{"compound": "Gd2MgTiO6", "space_group": "P2_1/c", "method": "r2SCAN meta-GGA", "B0 [GPa]": 175}
{"compound": "Mg(HSO4)2·H2O", "space_group": "C2/c", "method": "r²SCAN+rVV10", "magnetic moment [μB per atom]": 0.00}
{"compound": "SrMgCu2P2", "space_group": "P6_3/mmc", "method": "HSE06 hybrid DFT", "calculated band gap [eV]": 0.36}
{"compound": "SrBr2", "space_group": "C2/m", "method": "r2SCAN meta-GGA", "calculated band gap [eV]": 4.85}
{"compound": "MoPt", "space_group": "Pmma", "method": "DFT (PBE)", "modulus of rigidity [GPa]": 138.7, "Young's modulus E [GPa]": 356}
{"compound": "Mo2FeSi2", "space_group": "P4/mbm", "method": "r2SCAN meta-GGA", "magnetic moment [μB per atom]": 0.00}
{"compound": "MnSnO4", "space_group": "P2_1/c", "method": "r²SCAN+U", "E_f [eV/atom]": -1.86}
{"compound": "RbLi2YSb2", "space_group": "P-3m1", "method": "r²SCAN+rVV10", "magnetic moment [μB per atom]": 0.00}
{"compound": "CsV2F6", "space_group": "Imma", "method": "PBE+U", "E_f [eV/atom]": -3.20}
{"compound": "PdTeI", "space_group": "P4_2/mmc", "method": "r2SCAN meta-GGA", "modulus of rigidity [GPa]": 16, "Young's modulus E [GPa]": 40}
{"compound": "CsCr5Te2Se6", "space_group": "C2/m", "method": "DFT (PBE)", "cell volume per atom [Å³ per atom]": 23.9}
{"compound": "SrGd2Al2O7", "space_group": "I4/mmm", "method": "DFT (PBE)", "maximum local magnetic moment [μ_B]": 6.79, "volume magnetization μ0M [T]": 0.00, "E(lowest non-FM order) − E(FM) [meV per magnetic atom]": -4}
{"compound": "Cs2TlAgCl6", "space_group": "Fm-3m", "method": "r²SCAN+rVV10", "modulus of rigidity [GPa]": 14, "Young's modulus E [GPa]": 37}
{"compound": "YIr2B2", "space_group": "Fddd", "system": "no spin", "method": "r2SCAN meta-GGA", "B0 [GPa]": 210}
{"compound": "Ca2NiF7", "space_group": "C2/m", "method": "r²SCAN+U", "magnetic moment [μB per atom]": 0.00}
{"compound": "ScCuZnP2", "space_group": "P-3m1", "method": "r2SCAN meta-GGA", "cell volume per atom [Å³ per atom]": 16.4}
{"compound": "KSbF6", "space_group": "P312", "method": "HSE06 hybrid DFT", "calculated band gap [eV]": 8.01}
{"compound": "Lu6Ni2Sn", "space_group": "Immm", "method": "r2SCAN meta-GGA", "cell volume per atom [Å³ per atom]": 23.3, "measured": "volume 22.88 Å³/atom (diffraction)"}
{"compound": "NaZn13-type BaCu13", "method": "r²SCAN+rVV10", "cell volume per atom [Å³ per atom]": 13.7}
{"compound": "FeV2SbO8", "space_group": "P1", "method": "r²SCAN+U", "E_f [eV/atom]": -2.06}
{"compound": "triclinic NdBO3", "method": "PBE0", "remark": "4f levels left out", "calculated band gap [eV]": 7.56}
{"compound": "Cs2Tl2Bi", "space_group": "Cmce", "method": "DFT (PBE)", "magnetic moment [μB per atom]": 0.00}
{"compound": "double perovskite Sr2CdTeO6", "method": "DD-r²SCANH with spin-orbit coupling", "excess of the smallest direct bandgap over the fundamental bandgap at the DD-r2SCANH level [eV]": 0.03}
{"compound": "KNaNi2F6", "space_group": "Cmcm", "method": "r2SCAN meta-GGA", "magnetic moment [μB per atom]": 0.00}